DFT results

We ran vdW-DF2 on monoclinic NbTi5C2N2 [C2] and found that its cell volume per atom is 12.6 Å^3/atom. We ran SevenNet-l3i5 (machine-learned potential) on cubic CaRh2O4 [Fd-3m] and found that its cell volume per atom is 13.0 Å^3/atom. As measured, CaRh2O4 (Pnma) has a volume of 10.48 Å³/atom (diffraction). When orthorhombic Al3P2As [Imm2] is calculated with PET-MAD-S 1.6 (machine-learned potential), the cell volume per atom is 21.3 Å^3/atom. When GaAlP2 [Cm] is calculated with MACE-MPA-0 (machine-learned potential), the cell volume per atom is 20.8 Å^3/atom. We ran DFT (PBE) on TiNbSi2 [Cmmm] (-1.2% biaxial strain in the (001) plane) and found that its cell volume per atom is 15.2 Å^3/atom. We ran r2SCAN meta-GGA on ScPb2TaO6 [Pmm2] (-1% uniaxial strain along [100]) and found that its cell volume per atom is 13.8 Å^3/atom. When cubic GaFeO3 [Pm-3m] is calculated with PET-OMat-S (machine-learned potential), the cell volume per atom is 11.1 Å^3/atom. When rhombohedral SrAl2ZrO6 [R32] (at a pressure of 6 GPa) is calculated with PET-MAD-S 1.6 (machine-learned potential), the cell volume per atom is 9.9 Å^3/atom. When monoclinic Li8SrMgB4O12 [P2/m] is calculated with MACE-MPA-0 (machine-learned potential), the cell volume per atom is 10.2 Å^3/atom. When orthorhombic MgSiN2 is calculated with PET-OMat-S (machine-learned potential), the cell volume per atom is 10.9 Å^3/atom. When SiGe7 [Cm] (at 4 GPa) is calculated with GFN1-xTB (tight binding), the cell volume per atom is 22.9 Å^3/atom. We ran PET-MAD-S 1.6 (machine-learned potential) on cubic K2NaAlF6 [Fm-3m] (under biaxial strain of -2% in the (111) plane) and found that its cell volume per atom is 12.9 Å^3/atom. Experiment gives unstrained K2NaAlF6 (Fm-3m) a volume of 13.36 Å³/atom (diffraction).